Calculated properties

With LAK, we obtain for zinc-blende CdS (space group #216) a K_0 of 58 GPa. In experiments on CdS (greenockite, P63mc), the bulk modulus is 62.7 GPa (single crystal, 298 K, adiabatic).
With SevenNet-0 (machine-learned potential), we obtain for Co6PtPd (space group #123) a K_0 of 157 GPa.
With DFT (r2SCAN), we obtain for bcc Fe (space group Im-3m) a K_0 of 178 GPa. In experiments on it, the bulk modulus is 168 GPa (bcc).
With PET-OMat-S (machine-learned potential), we obtain for InP (space group #194) a K_0 of 71 GPa. In experiments on InP (cubic, F-43m), the bulk modulus is 71 GPa.
With DFT (PBEsol), we obtain for B2 NiAl (space group Pm-3m) a K_0 of 173 GPa. When it is measured, the bulk modulus is 158 GPa.
Calculations on YAg3B (space group #221) with DFT (PBEsol) yield a K_0 of 114 GPa.
With SevenNet-l3i5 (machine-learned potential), we obtain for KBiNb2O6 (space group P4/mmm) a K_0 of 155 GPa.
With PET-OMat-S (machine-learned potential), we obtain for AlGaAs2 (space group #31) a K_0 of 63 GPa.
Calculations on PtS (space group #131) with DFT (r2SCAN) yield a K_0 of 144 GPa.
Calculations on HfGe2Si3N8 (space group Pm) with MACE-MPA-0 (machine-learned potential) (remark: doubtful: the cell is unstable against strain in DFT) yield a K_0 of 171 GPa.
Calculations on Cd6SSe2Te3 (space group P3m1) with Stillinger-Weber (force field) yield a K_0 of 48 GPa.
Calculations on Ti (space group #225) with DFT (PBE) yield a K_0 of 108 GPa. In experiments on Ti (P63/mmc), the bulk modulus is 105.1 GPa (isothermal).
Calculations on Na3Cu5O4 (space group #8) with MACE-MPA-0 (machine-learned potential) yield a K_0 of 59 GPa.
With DFT (PBE), we obtain for CsLiTa2O6 (space group #225) a K_0 of 186 GPa.
Calculations on VGeSi (space group P4mm) with MACE-MPA-0 (machine-learned potential) yield a K_0 of 145 GPa.
With RPBE, we obtain for zinc-blende CdSe (space group F-43m) a K_0 of 39 GPa. When CdSe (P63mc) is measured, the bulk modulus is 53 GPa.
With PET-OMat-S (machine-learned potential), we obtain for PtPdSi2 (space group #11) a K_0 of 157 GPa.
With MACE-MPA-0 (machine-learned potential), we obtain for rock-salt HfC a K_0 of 288 GPa. In experiments on it, the bulk modulus is 242 GPa (B1 NaCl, 298 K).
With DFT (PBEsol), we obtain for ScZnInO4 (space group #160) a K_0 of 156 GPa.
Calculations on PdCo5 (space group #187) with EAM (force field) yield a K_0 of 181 GPa.
With PBE+D3(BJ), we obtain for ZnTe (space group #216) a K_0 of 49 GPa. In experiments on ZnTe (F-43m), the bulk modulus is 52 GPa (zincblende, powder, high-pressure XRD).
With PET-OMat-S (machine-learned potential), we obtain for WSiC2 (space group P3m1) a K_0 of 220 GPa.
Calculations on Sr5Zn4Al (space group #123) with SevenNet-l3i5 (machine-learned potential) yield a K_0 of 24 GPa.
Calculations on FePtNi2 (space group #25) with EAM (force field) yield a K_0 of 197 GPa.
With MACE-MPA-0 (machine-learned potential), we obtain for RuIr2Si6 (space group #164) a K_0 of 181 GPa.
With SevenNet-0 (machine-learned potential), we obtain for ScInAl2O6 (space group #146) a K_0 of 171 GPa.
Calculations on InGaS2 (space group #164) with PET-OMAD-S+D3(BJ) (machine-learned potential) yield a K_0 of 39 GPa.
With MACE-MPA-0 (machine-learned potential), we obtain for Co6MnO8 (space group #166) (remark: doubtful) a K_0 of 130 GPa.
Calculations on Sn3SiO8 (space group #148) with MACE-MPA-0 (machine-learned potential) yield a K_0 of 233 GPa.
With PET-OMAD-S (machine-learned potential), we obtain for Mg4SSe2Te (space group #38) a K_0 of 44 GPa.
Calculations on orthorhombic SiS2 with PBE+D3(BJ) yield a K_0 of 17 GPa.
With DFT (PBEsol), we obtain for NiSn (space group #221) (on the lattice of NiAl) a K_0 of 440 GPa.